Calculated properties

Within HSEsol+SOC, LiYSe₂ (space group I4₁/amd, #141) (remark: without LO-TO splitting) is found to have a highest Γ-point phonon frequency of 201 cm^-1.
Ba₂LuNbO₆ (space group Fm-3m, #225) was studied in MACE-MPA-0+D3(BJ) (machine-learned potential) (remark: without LO-TO splitting), where its highest Γ-point phonon frequency equals 797 cm^-1.
SnGeSe₄ (space group C2/m, #12) (+1.5% biaxial strain in the (100) plane, other dimensions held) was studied in BEEF-vdW (remark: without LO-TO splitting), where its highest Γ-point phonon frequency equals 251 cm^-1.
Within PBEsol, VCr₂ (space group C2/m, #12) (remark: without LO-TO splitting) is found to have a highest Γ-point phonon frequency of 339 cm^-1.
Within WC, KNaZnTe₂ (space group I-4m2, #119) (remark: without LO-TO splitting) is found to have a highest Γ-point phonon frequency of 239 cm^-1.
Zn₂Hg₄STe₅ (space group P3m1, #156) was studied in Stillinger-Weber (force field) (remark: without LO-TO splitting), where its highest Γ-point phonon frequency equals 386 cm^-1.
Within PBEsol, MgSn8 (space group I4/mmm) (on the lattice of MgIn8) (remark: without LO-TO splitting) is found to have a highest Γ-point phonon frequency of 179 cm^-1.
tetradymite (Bi₂Te₂S) (-3% uniaxial strain along [11-20]) was studied in r2SCAN+rVV10 (remark: without LO-TO splitting), where its highest Γ-point phonon frequency equals 207 cm^-1.
chalcopyrite CuBSe₂ (space group I-42d, #122) was studied in PBEsol (remark: without LO-TO splitting), where its highest Γ-point phonon frequency equals 584 cm^-1.
Fe₂CoPtNi₂ (space group P4mm, #99) (-0.8% biaxial strain in the (110) plane) was studied in PBEsol (remark: without LO-TO splitting), where its highest Γ-point phonon frequency equals 290 cm^-1.
Cu₃AgCl₄ (space group I-42m, #121) (+1.6% biaxial strain in the (001) plane) was studied in PBEsol (remark: without LO-TO splitting), where its highest Γ-point phonon frequency equals 251 cm^-1.
Within PBEsol, LiAlS₂ (space group P-3m1, #164) (remark: without LO-TO splitting) is found to have a highest Γ-point phonon frequency of 493 cm^-1.
Within PBEsol, ReAg₈ (space group I4/mmm, #139) (on the lattice of RePt8) (remark: without LO-TO splitting) is found to have a highest Γ-point phonon frequency of 207 cm^-1.
CaTaIr2Al (space group I-4m2) was studied in HSE12s (remark: without LO-TO splitting), where its highest Γ-point phonon frequency equals 334 cm^-1.
Ga₂Se₂Te (space group I4₁md, #109) (-3% biaxial strain in the (110) plane) was studied in r2SCAN (remark: without LO-TO splitting), where its highest Γ-point phonon frequency equals 290 cm^-1.
Within r2SCAN+D3(BJ), As₄Se₃ (space group Pnma, #62) (remark: without LO-TO splitting) is found to have a highest Γ-point phonon frequency of 279 cm^-1.
Within HSE06, Fe4HfSi3 (space group P4/mmm) (-3% biaxial strain in the (001) plane) (remark: without LO-TO splitting) is found to have a highest Γ-point phonon frequency of 472 cm^-1.
Within r2SCAN, SrCa2Sb2 (space group P-3m1) (remark: without LO-TO splitting) is found to have a highest Γ-point phonon frequency of 193 cm^-1.
MgGeN₂ (space group R-3m, #166) was studied in vdW-DF2 (remark: without LO-TO splitting), where its highest Γ-point phonon frequency equals 835 cm^-1.
Within MACE-MPA-0 (machine-learned potential), Hg2Cd3 (space group C2/m) (remark: doubtful: it relaxed to a cell whose proportions differ from the given one's by over 8%; without LO-TO splitting) is found to have a highest Γ-point phonon frequency of 120 cm^-1.
Within PBEsol, Sc₄La₃BiO₁₂ (space group P1, #1) (-2% biaxial strain in the (001) plane) (remark: without LO-TO splitting) is found to have a highest Γ-point phonon frequency of 703 cm^-1.
In the lab, Ni3S2 (R32) shows a highest zone-centre phonon of 351 cm⁻¹ (Raman). Ni3S2 (space group R32) was studied in PBEsol (remark: without LO-TO splitting), where its highest Γ-point phonon frequency equals 369 cm^-1.
CdZn₃Se₂Te₂ (space group Cm, #8) was studied in Stillinger-Weber (force field) (remark: without LO-TO splitting), where its highest Γ-point phonon frequency equals 305 cm^-1.
Within PET-OMat-S (machine-learned potential), Mg3VO4 (space group P2/c) (-2.4% biaxial strain in the (100) plane) (remark: without LO-TO splitting) is found to have a highest Γ-point phonon frequency of 583 cm^-1.
MgZnSe₂ (space group R3m, #160) was studied in SevenNet-l3i5 (machine-learned potential) (remark: without LO-TO splitting), where its highest Γ-point phonon frequency equals 276 cm^-1.
Within PBEsol, K₂PbSe₂O₈ (space group R-3m, #166) (-2.4% biaxial strain in the (11-20) plane, other dimensions held) (remark: without LO-TO splitting) is found to have a highest Γ-point phonon frequency of 883 cm^-1.
RhGeO₄ (space group Cmmm, #65) was studied in PBEsol (remark: without LO-TO splitting), where its highest Γ-point phonon frequency equals 794 cm^-1.
MnAu₂Ga (space group Fm-3m, #225) was studied in PBEsol (remark: without LO-TO splitting), where its highest Γ-point phonon frequency equals 172 cm^-1.
In₂AlN₃ (space group P-3m1, #164) was studied in r2SCAN (remark: without LO-TO splitting), where its highest Γ-point phonon frequency equals 632 cm^-1.
Within PET-OMAD-S (machine-learned potential), Si₃CGe₂ (space group I-4m2, #119) (-3.6% uniaxial strain along [110]) (remark: without LO-TO splitting) is found to have a highest Γ-point phonon frequency of 586 cm^-1.
NaZr2PTe2 (space group R-3m) (on the lattice of NaZr2AsTe2) was studied in PBEsol (remark: without LO-TO splitting), where its highest Γ-point phonon frequency equals 346 cm^-1.
Within r2SCAN, CaZrHf₂O₇ (space group C2, #5) (remark: without LO-TO splitting) is found to have a highest Γ-point phonon frequency of 847 cm^-1.